Calculated properties

| Compound | Space group | Case | experimental value | Functional | Remark | Result |
|---|---|---|---|---|---|---|
| RuIr(110) surface | P4/mmm | 3.8-Å-thick slab | - | PBE | - | vacuum work function 5.26 eV |
| Ti<sub>2</sub>MnCo | Fm-3m | titanium-site tungsten, 1 out of 16 | - | PBE | doubtful: it includes the strain energy of another functional's geometry | energy of substitution 0.92 eV |
| MgH4ZnO4 | P2/m | sheet, 1 layer | - | PBE+D3(BJ) | - | IP 3.85 eV |
| ordered Hf<sub>2.5</sub>Zr<sub>0.5</sub>N<sub>4</sub> | R-3m | - | - | PBEsol | - | E<sub>f</sub> -1.77 eV per atom |
| Sb2Se3 | Pnma | sheet, 3 layers | Sb2Se3 (Pnma): electron affinity = 4.15 eV | PBE+D3(BJ) | - | electron affinity χ 4.22 eV |
| CaBe<sub>2</sub>Ge<sub>2</sub>(100) surface | P4/nmm | 7.9-Å-thick slab | - | RPBE+D3 | - | vacuum work function 3.79 eV |
| boron nitride | Fmm2 | sheet, 3-layer stack | - | HSE03 | - | IP 6.37 eV |
| ordered Hf<sub>0.5</sub>Zr<sub>0.5</sub>N | Pm | neutral vacant hafnium site (site 1 of 3), 24-atom supercell, referenced to the pure elements | - | r2SCAN | - | formation energy E<sub>f</sub> 2.36 eV |
| GaAl3As3Sb | R3m | neutral Ga vacancy, 32-atom cell | - | PBEsol | - | calculated maximum gap around the Fermi energy 0.461 eV; calculated HOMO-LUMO gap 0.000 eV |
| manganese monogermanide(001) surface | P2<sub>1</sub>3 | 4.7-Å-thick slab | - | PBEsol | - | spin polarisation of the electronic states near the Fermi level -24.63 %; maximum site-projected spin moment 2.701 Bohr magnetons |
| ordered Zr<sub>0.5</sub>Ti<sub>0.5</sub>Si(100) surface | Pmn2<sub>1</sub> | 9.2-Å-thick slab | - | r2SCAN+SOC | - | density of electronic states g(E) within roughly 0.2 eV on either side of the Fermi level 0.470 states/eV per atom |
| cristobalite-like germanium diselenide | I-42d | - | a = 5.731, c = 9.691 Å (powder X-ray diffraction) | PBEsol | - | cell length a 5.761 Å; c-axis length 9.643 Å |
| PtNiAl3 | P3m1 | - | - | r2SCAN+rVV10 | - | density of electronic states g(E) within roughly 0.2 eV on either side of the Fermi level 0.193 states/eV per atom |
| Ag3As | P63cm | Ge substituting for As, 1 in 6 | - | PBEsol | - | density of electronic states g(E) within roughly 0.4 eV on either side of the Fermi level 0.230 states/eV per atom |
| Sr2ZrRuO6 | I4/m | F substituting for O (6-fold site), 8.33% F | - | r2SCAN | - | density of electronic states g(E) within roughly 0.4 eV on either side of the Fermi level 0.201 states/eV per atom; spin polarisation of the electronic states near the Fermi level -93.23 %; total magnetic moment per cell 3.001 Bohr magnetons; maximum site-projected spin moment 1.382 Bohr magnetons |
| W<sub>2</sub>NbS<sub>4</sub>Se<sub>2</sub> | Cm | sulfur-site chlorine (site 3 of 4), 12.5% Cl-doped | - | LDA | - | density of electronic states g(E) within roughly 0.4 eV on either side of the Fermi level 0.186 states/eV per atom |
| W<sub>3</sub>Ge<sub>2</sub>Si<sub>4</sub> | Fmm2 | - | - | PET-OMAD-S (machine-learned potential) | - | V/N 13.9 Å^3/atom |
| cubic diamond (carbon) | - | (111) surface plane, H-terminated 8.2 Å slab | bulk C (diamond, Fd-3m): smallest direct gap = 7.0 eV (approximate, optical spectrum threshold) | GLLB-SC | - | calculated minimum direct band gap 6.126 eV |
| Ge<sub>2</sub>SbInS<sub>5</sub> | P3m1 | sheet, 2-layer stack | - | rVV10 | - | calculated minimum direct band gap 0.510 eV |
| Zn2SSe | R3m | neutral Se-on-S antisite, 28-atom cell | - | PBE | - | average outward relaxation of the first-neighbor shell around the defect 0.089 Å; displacement d<sub>max</sub> of the most displaced host atom 0.092 Å |
| Rb<sub>2</sub>LiRhCl<sub>6</sub>(10-10) surface | P-3m1 | 11.9-Å-thick slab | - | PBE0@PBE | - | calculated E<sub>g</sub> 4.18 eV |
| SnGeSb<sub>2</sub>Te<sub>5</sub> | Cm | neutral vacant tellurium site (site 4 of 5), calculated in a cell of 36 atoms | - | HSE06 | doubtful: the step to a band edge, which was taken from another method's bands, may not hold here | calculated HOMO-LUMO gap 0.000 eV |
| LuSi2 | P6/mmm | (11-20) surface, 8.2 Å film | - | PBEsol | - | density of electronic states g(E) within roughly 0.2 eV on either side of the Fermi level 0.311 states/eV per atom |
| ordered InAs<sub>0.5</sub>Sb<sub>0.5</sub>(11-20) surface | P3m1 | 4.4-Å-thick slab | - | PBEsol | - | surface energy per unit area 0.37 J m⁻² |
| IrAl5Cu | P-6m2 | Au substituting for Al (site 6 of 6), 3.33% Au | - | PBE | - | cell length a 2.868 Å; c-axis length 30.10 Å; mean distance between the dopant and its 12 nearest neighbours 2.814 Å; volume change per atom 0.335 % |
| Ni5Ag2 | C2/m | (100) surface, 15.3 Å film | - | PBE | - | nearest-neighbor distance averaged over all atoms 2.470 Å; height difference between the highest and lowest nuclei in the film 14.17 Å; closest atom–atom distance 2.342 Å |
| MgCdZn<sub>4</sub>O<sub>6</sub> | P3 | - | - | MACE-MPA-0 (machine-learned potential) | - | V/N 13.0 Å^3/atom |
| ordered Sn<sub>0.5</sub>Ge<sub>0.25</sub>Si<sub>0.25</sub>(11-20) surface | R3m | H-terminated 8.7 Å slab | - | PBEsol | - | electron affinity χ 3.75 eV |
| thortveitite-type cadmium pyrovanadate(110) surface | - | 11.1-Å-thick slab | - | r2SCAN | - | electron affinity χ 4.42 eV |
| iridium ditelluride(100) surface | C2/m | 10.0-Å-thick slab | - | WC | doubtful: it includes the strain energy of another functional's geometry | surface energy per unit area 0.70 J m⁻² |
| CuBi<sub>2</sub> | I4/mcm | - | - | PBEsol | - | lowest Γ-point phonon frequency excluding acoustic modes (imaginary reported as negative) 12.22 cm⁻¹ |
| pyrite-type ruthenium ditelluride | - | ruthenium-site indium, 12.5% In-doped | - | PBEsol | - | density of electronic states g(E) within roughly 0.4 eV on either side of the Fermi level 0.292 states/eV per atom |